Q: What does r2SCAN+SOC give for Vac_V⁰ (next to 2 Ru and 6 V) in V7Ru (space group Im-3m, No. 229) (32-atom cell, Ru-rich) (remark: doubtful: it includes the strain energy of another functional's geometry)?
A: The defect formation enthalpy ΔHf is 2.88 eV.

Task: estimate the r2SCAN+D4 result for the (10-10) face of MgCd3Zn2S6 (space group P31m, No. 157) (6.0 Å film).
Answer: surface energy 0.54 J m-2

Q: What does r2SCAN meta-GGA give for Y2Ni2Al3Ga (space group Cm, No. 8)?
A: The calculated E_gap is 0.00 eV.

Task: estimate the DFT (PBEsol) result for the (100) surface of Sc3CAs (space group Cmcm) (7.1 Å film).
Answer: work function φ 3.15 eV

Task: estimate the r2SCAN meta-GGA result for In substituting for Zn in Hf3ZnO (space group Cmcm) (1 in 6).
Answer: lattice parameter a 3.354 Å, cell parameter along the b axis 11.12 Å, c 8.804 Å, average bond length at the dopant site (8 nearest neighbors) 2.889 Å and ΔV_atom/V_atom 1.496 %

Task: estimate the DFT-LDA result for TiCu2Ag2Al (space group Amm2, No. 38).
Answer: calculated E_gap 0.00 eV

Q: What does DFT (PBEsol) give for SrPtPdO6 (space group P312, No. 149)?
A: The elastic tensor component C33 is 95.19 GPa, the elastic tensor component C44 is 36.77 GPa, the polycrystalline Poisson's ratio ν (Hill average) is 0.337, the polycrystalline longitudinal sound velocity is 4.704 km s⁻¹, the isotropic aggregate VS is 2.331 km s⁻¹ and the Debye temperature derived from elastic moduli is 324.9 K.

Task: estimate the r2SCAN meta-GGA result for In5NAs3Sb (space group Cm, No. 8).
Answer: density 5.849 g/cm3, average distance from each atom to its closest neighbor 2.480 Å, lattice parameter a 22.07 Å, cell parameter along the b axis 4.214 Å, c 5.919 Å and angle between the a and c axes of the conventional cell 105.4 degrees

Q: What does AM05 give for Ba4SeTe3 (space group Cmmm)?
A: The bulk modulus is 33 GPa.

Q: What does PET-OMat-S (machine-learned potential) give for Ru2Al11Pb (space group Imm2, No. 44) (close pair)?
A: The pair binding energy (negative = bound) is 0.075 eV.

Task: estimate the r2SCAN meta-GGA result for Au8Al (space group I4/mmm, No. 139).
Answer: N(E) within ~0.4 eV of EF 0.303 states/eV per atom

Q: What does DFT (PBEsol) give for As_Te (site 1 of 3) in HgZn4Te5 (space group I-4m2, No. 119) (1 in 25)?
A: The energy of substitution is 1.09 eV.

Q: What does SOGGA11 give for V_Zr⁰ in ZrTi2N3 (space group P-3m1, No. 164) (48-atom cell)?
A: The N(E) within ~0.4 eV of EF is 0.371 states/eV per atom.

Q: What does r2SCAN+rVV10 give for Ga3B5N4As4 (space group Cm, No. 8) (remark: doubtful)?
A: The N(E) within ~0.4 eV of EF is 0.119 states/eV per atom.

Q: What does DFT-LDA give for V_O⁰ in IrO3 (space group R-3c, No. 167) (32-atom cell)?
A: The N(E) within ~0.4 eV of EF is 0.589 states/eV per atom.

Task: estimate the r2SCAN meta-GGA result for a neutral H interstitial in Ni8Si (space group I4/mmm) (27-atom cell, Ni-rich).
Answer: defect formation enthalpy ΔHf 0.08 eV

Task: estimate the v2-sregTM result for the (110) face of IrNiSi (space group F-43m, No. 216) (7.7 Å film).
Answer: calculated E_gap 0.00 eV

Task: estimate the r2SCAN+rVV10 result for F_i⁰ in cubic perovskite SrSiO3 (40-atom cell, from the pure elements).
Answer: defect formation enthalpy ΔHf 3.46 eV

Task: estimate the DFT-LDA result for the (001) face of scheelite-type ScVO4 (space group I41/a, No. 88) (7.9 Å film).
Answer: calculated min. direct gap 2.509 eV
Experiment gives bulk ScVO4 (I41/amd) an optical gap of 3.49 eV (77 K, lowest band of the luminescence excitation spectrum).

Task: estimate the HSE12s result for the (110) face of Zr4CoAg (space group P4/mmm, No. 123) (6.8 Å film) (remark: doubtful: the cells may be in different spin or electronic states, so their differences needn't come from the stated change).
Answer: spin polarization ratio near the Fermi energy 39.93 %

Q: What does r2SCAN meta-GGA give for the (010) face of YbPd2Si (space group Pnma, No. 62) (10.3 Å film) (remark: doubtful)?
A: The N(E) within ~0.2 eV of EF is 2.628 states/eV per atom.

Task: estimate the HSE06+D3(BJ) result for Ta2ZnCl6 (space group C2/m, No. 12) (remark: doubtful: the average over energy may be far from the value at the Fermi level itself, and can even change the other way).
Answer: N(E) within ~0.4 eV of EF 0.141 states/eV per atom

Task: estimate the rVV10 result for a two-dimensional (2D) nanosheet of Sr2TeBr2 (space group R-3m, No. 166) (3 layers).
Answer: calculated min. direct gap 2.833 eV

Q: What does HSE06 hybrid DFT give for the (110) face of Ag7Cu3 (space group P4/mmm, No. 123) (8.1 Å film)?
A: The N(E) within ~0.2 eV of EF is 0.200 states/eV per atom.

Q: What does r2SCAN meta-GGA give for V_Y⁰ (site 2 of 3) in Y4S3O4 (space group Amm2, No. 38) (33-atom cell)?
A: The total magnetization of the cell is 1 μB and the maximum atom-resolved spin moment is 0.161 μB.

Q: What does DFT (PBEsol) give for W_V (site 1 of 4) in CaV4O10 (space group Pm, No. 6) (1 in 8)?
A: The energy of substitution is 1.11 eV.

Q: What does optB86b-vdW give for ScSb3Se6 (space group P1, No. 1)?
A: The calculated largest gap near EF is 0.355 eV and the calculated electronic gap between occupied and empty levels is 0.355 eV.

Task: estimate the HSE06+D3 result for a two-dimensional (2D) nanosheet of Pt2SSe3 (space group Pm, No. 6) (1 layer) (remark: doubtful).
Answer: ionisation energy 6.39 eV

Q: What does DFT (PBEsol) give for B_V⁰ in TaVB3 (space group Cmcm, No. 63) (50-atom cell)?
A: The N(E) within ~0.4 eV of EF is 0.314 states/eV per atom.

Q: What does HSEsol give for the (110) face of CaLa5 (space group P4/mmm, No. 123) (5.1 Å film) (remark: doubtful: it includes the strain energy of another functional's geometry)?
A: The surface energy is 0.72 J m-2.

Q: What does PET-OMat-S (machine-learned potential) give for Mn_Fe⁰ (next to 3 Co, 6 Fe and 3 Mn) in MnFe4Co (space group P3m1, No. 156) (54-atom cell, from the pure elements)?
A: The defect formation enthalpy ΔHf is -0.11 eV.

Q: What does PBEsol+SOC give for a (001) film of CeTeCl (about 8 Å thick)?
A: The magnetization M is 0.31 μ_B/atom.